Simulation summary

LiCu3TiTe4 [P-43m] was studied in PET-MAD-S 1.6 (machine-learned potential) (remark: without LO-TO splitting), where its highest optical phonon frequency at Γ equals 311 1/cm. Within PBEsol, Cr4Pd [Fmmm] (remark: without LO-TO splitting) is found to have a highest optical phonon frequency at Γ of 314 1/cm. Within PET-MAD-S 1.6 (machine-learned potential), TaNi [P4/nmm] (+0.75% isotropic strain within the (001) plane) (remark: without LO-TO splitting) is found to have a highest optical phonon frequency at Γ of 232 1/cm. InGa3AsSb3 [R3m] (-1.5% isotropic strain within the (0001) plane) was studied in r2SCAN (remark: without LO-TO splitting), where its highest optical phonon frequency at Γ equals 251 1/cm. Ga4AlBSb6 [P3m1] was studied in PET-MAD-S 1.6 (machine-learned potential) (remark: without LO-TO splitting), where its highest optical phonon frequency at Γ equals 538 1/cm. Nb3MoO6 [R3] was studied in PBEsol (remark: without LO-TO splitting), where its highest optical phonon frequency at Γ equals 592 1/cm. Within HISS, Ag3In2Ge [P6/mmm] (remark: without LO-TO splitting) is found to have a highest optical phonon frequency at Γ of 197 1/cm. Within r2SCAN, monoclinic gallium(III) sulfide [Cc] (remark: without LO-TO splitting) is found to have a highest optical phonon frequency at Γ of 405 1/cm. Experiment gives it a highest zone-centre phonon of 407 cm⁻¹ (powder, Raman scattering). Cu2HgSiSeTe3 [Cm] was studied in r2SCAN (remark: without LO-TO splitting), where its highest optical phonon frequency at Γ equals 369 1/cm. NaLiV2S4 [P-3m1] (in the NaLiTa2S4 lattice) was studied in HSE06 (remark: without LO-TO splitting), where its highest optical phonon frequency at Γ equals 442 1/cm. Within PET-OMat-S (machine-learned potential), Ba2Ga3Si [P6/mmm] (-2% isotropic strain within the (11-20) plane) (remark: without LO-TO splitting) is found to have a highest optical phonon frequency at Γ of 303 1/cm. Within PBEsol, HfTaNbC2 [Imm2] (+2% equibiaxial strain in (001), other strain components zero) (remark: without LO-TO splitting) is found to have a highest optical phonon frequency at Γ of 633 1/cm. Within MACE-MPA-0 (machine-learned potential), Ca3AlAsO3 [P6_3/mmc] (remark: without LO-TO splitting) is found to have a highest optical phonon frequency at Γ of 924 1/cm. FeCr2S4 [C2/m] (-2.4% biaxial strain in the (001) plane, other dimensions held) was studied in PBEsol (remark: without LO-TO splitting), where its highest optical phonon frequency at Γ equals 471 1/cm. As measured, unstrained FeCr2S4 (cubic spinel, Fd-3m) has a highest zone-centre phonon of 380 cm⁻¹ (single crystal, FIR reflectivity). Mg3Ru2Ag [P4/mmm] was studied in SevenNet-l3i5 (machine-learned potential) (remark: without LO-TO splitting), where its highest optical phonon frequency at Γ equals 291 1/cm. Ba2VO4 [I4/mmm] (+2% isotropic strain within the (100) plane) was studied in HSE06 (remark: without LO-TO splitting), where its highest optical phonon frequency at Γ equals 576 1/cm. Within HSE06, NiAg2In4 [R-3m] (remark: without LO-TO splitting) is found to have a highest optical phonon frequency at Γ of 211 1/cm. Within GAM, CaZn2In [P4/mmm] (in the CaAu2In lattice) (remark: without LO-TO splitting) is found to have a highest optical phonon frequency at Γ of 206 1/cm. PdCuNiSn2 [P3m1] was studied in SevenNet-0 (machine-learned potential) (remark: without LO-TO splitting), where its highest optical phonon frequency at Γ equals 203 1/cm. Within HSE06, NbVMo4 [Cmmm] (remark: without LO-TO splitting) is found to have a highest optical phonon frequency at Γ of 291 1/cm. Within LDA, SrPdSb [P-6m2] (remark: without LO-TO splitting) is found to have a highest optical phonon frequency at Γ of 204 1/cm. SrPtZnAl2 [I4mm] was studied in r2SCAN (remark: without LO-TO splitting), where its highest optical phonon frequency at Γ equals 295 1/cm. Mg2ScPd2 [C2/m] (+0.8% [001] uniaxial strain) was studied in HSE06 (remark: without LO-TO splitting), where its highest optical phonon frequency at Γ equals 274 1/cm. Zr3S2Se4 [P-3m1] (in the Pt3S2Se4 lattice) was studied in rVV10 (remark: without LO-TO splitting), where its highest optical phonon frequency at Γ equals 334 1/cm. Within PBEsol, hexagonal Ni3Sn (remark: without LO-TO splitting) is found to have a highest optical phonon frequency at Γ of 274 1/cm. Zr4PdPt [P4/mmm] was studied in HSE06 (remark: without LO-TO splitting), where its highest optical phonon frequency at Γ equals 235 1/cm. Within PBEsol, Hg2Zn4S5Se [R3m] (+1% isotropic strain within the (0001) plane) (remark: without LO-TO splitting) is found to have a highest optical phonon frequency at Γ of 328 1/cm. Sr2Au2ZnSi5 [Amm2] was studied in MACE-MPA-0 (machine-learned potential) (remark: without LO-TO splitting), where its highest optical phonon frequency at Γ equals 324 1/cm. Within PBEsol0+SOC, CdHg2ZnS4 [I-42m] (remark: without LO-TO splitting) is found to have a highest optical phonon frequency at Γ of 310 1/cm. CaMgTe2 [R-3m] was studied in MACE-MPA-0 (machine-learned potential) (remark: without LO-TO splitting), where its highest optical phonon frequency at Γ equals 238 1/cm. Within PBEsol, Cd3HgS2Se2 [R3m] (+3% biaxial strain in the (10-10) plane, other dimensions held) (remark: without LO-TO splitting) is found to have a highest optical phonon frequency at Γ of 259 1/cm. CaCo2SiP [I4mm] was studied in PET-OMat-S (machine-learned potential) (remark: without LO-TO splitting), where its highest optical phonon frequency at Γ equals 379 1/cm.